At the r2SCAN+U+rVV10 level, monoclinic sodium silver manganese chloride (NaAgMnCl4) in P2/m shows a ΔEf of -1.46 eV per atom. According to r2SCAN+rVV10, hexagonal cesium rubidium cadmium iodide (CsRbCd2I6) in P6_3/mmc has a mass per unit volume of 4.83 g/cc, a decomposition energy (negative if stable) of 41 meV per atom and a cohesive energy of 2.40 eV per atom. At the r2SCAN meta-GGA level, triclinic Cs4NiO2Br3 in P-1 shows a volume of 37.3 Å3/atom. According to PBE0, trigonal Tl2GeF6 in P-3m1 has a volume of 17.1 Å3/atom. At the G0W0 from r2SCAN level, monoclinic PtI3Cl in Cc (start: r²SCAN) shows a minimum over k of Ec(k) − Ev(k) in r2SCAN-based G0W0 of 1.52 eV and an energy difference between the lowest direct and fundamental quasiparticle gaps (G₀W₀, r²SCAN starting point) of 0.10 eV. According to r2SCAN meta-GGA, hexagonal iridium platinum boride (IrPt2B2) in P6_3/mmc has a magnetic moment of 0.00 Bohr magnetons per atom. At the DFT (PBE) level, cubic ScMgRuRh intermetallic in F-43m shows a volume of 15.9 Å3/atom. According to r2SCAN meta-GGA, tetragonal Cs2PdI4Br2 in I4/mmm has a magnetic moment of 0.00 Bohr magnetons per atom. At the r2SCAN meta-GGA level, rhombohedral barium platinum chloride (BaPtCl6) in R-3 shows a ΔEf of -1.51 eV per atom. In experiments on BaPtCl6 (phase not stated), the formation enthalpy is -284.9 kcal/mol (298 K). At the r2SCAN meta-GGA level, tetragonal Fe8Rh11 intermetallic in I4/mmm shows a volume of 13.6 Å3/atom. At the r2SCAN meta-GGA level, MgNi11 in Cmmm shows a volume of 10.9 Å3/atom. According to r2SCANh, trigonal TlAs3O8 in P-3 has a ΔEf of -1.23 eV per atom. At the r2SCAN meta-GGA level, tetragonal NaClO4 in I4_1/a shows a magnetic moment of 0.00 Bohr magnetons per atom. At the r2SCAN meta-GGA level, Li11BiO8 in C2/m shows a ΔEf of -1.86 eV per atom. According to r2SCAN+rVV10, monoclinic potassium bismuth bromide (K2BiBr6) in P2_1/c has a calculated E_gap of 0.00 eV. At the r2SCAN meta-GGA level, Li2MgHg in F-43m shows a ΔEf of -0.29 eV per atom. According to r2SCAN meta-GGA, monoclinic Pb(BF4)2 in C2 has a ΔEf of -2.97 eV per atom. According to r2SCAN meta-GGA, triclinic sodium iron oxide (Na3Fe2O6) in P1 (remark: the magnetic order is undecided) has a magnetic moment of 0.09 Bohr magnetons per atom. According to r2SCAN meta-GGA, SmSbTe in P4/nmm (remark: 4f moments left out) has a magnetic moment of 0.00 Bohr magnetons per atom. At the r2SCAN meta-GGA level, Mg3SnTe4 in P-3m1 shows a calculated E_gap of 0.76 eV. At the r2SCAN+U fit to orders, Monte Carlo level, orthorhombic rubidium palladium chromium fluoride (RbPdCrF6) in Pmmm shows a T_N (fit to magnetic configurations) of 236 K. According to r2SCAN+U, tetragonal cesium nickel cobalt fluoride (CsNiCoF7) in P4mm has a magnetic moment of 0.00 Bohr magnetons per atom. According to DFT (PBE), monoclinic lithium ruthenium oxide (Li3RuO4) in P2/c has a volume of 9.2 Å3/atom. As measured, it has a volume of 8.96 Å³/atom (293 K, diffraction). At the DFT (PBE) level, trigonal Ce2ScCo6 intermetallic in P-3m1 shows a bulk modulus B0 of 122 GPa. According to PBE0, rhombohedral beryllium scandium fluoride (Be3Sc2F12) in R-3c has a magnetic moment of 0.00 Bohr magnetons per atom. At the r2SCAN meta-GGA level, orthorhombic LiNiAl2 intermetallic in Cmcm shows a calculated E_gap of 0.00 eV. At the DFT (PBE) level, orthorhombic LaMnGa intermetallic in Amm2 shows a magnetic moment of 0.27 Bohr magnetons per atom. At the rev-vdW-DF2 level, trigonal barium bismuth oxide (BaBi2O6) in P-31m shows a volume of 17.6 Å3/atom. At the r2SCAN+rVV10 level, CsK2Sb in Fm-3m shows a shear modulus μ of 11 GPa and a Young's modulus E of 27 GPa. At the HSE06 hybrid DFT level, cubic barium beryllium sulfide (Ba3BeS4) in I-43m shows a calculated E_gap of 3.22 eV. According to r2SCAN meta-GGA, tetragonal osmium cobalt germanide (Os2CoGe) in I4/mcm has a mass per unit volume of 15.58 g/cc, a decomposition energy (negative if stable) of 393 meV per atom, a cohesive energy of 5.87 eV per atom and an electronic density of states at the Fermi level N(EF) of 1.10 per eV per atom. According to r2SCAN+rVV10, tetragonal KMn2SbSe in I4mm has a maximum altermagnetic spin splitting of 0.62 eV, an average altermagnetic spin splitting of 0.267 eV and an energy by which the lowest altermagnetic ordering is favored over its best non-AM competitor of 3.3 meV per magnetic atom.